Calculated properties

- Sr2GeSe4 (space group P21/m), on the lattice of Sr2GeS4: RS-DDH calculated direct gap Eg,dir 2.390 eV [measured: unstrained Sr2GeSe4 (Ama2): band gap = 2.0 eV (optical)]
- cubic O6Ra2SnZr (space group No. 225), -1% isotropic strain within the (001) plane: optB88-vdW calculated direct gap Eg,dir 3.950 eV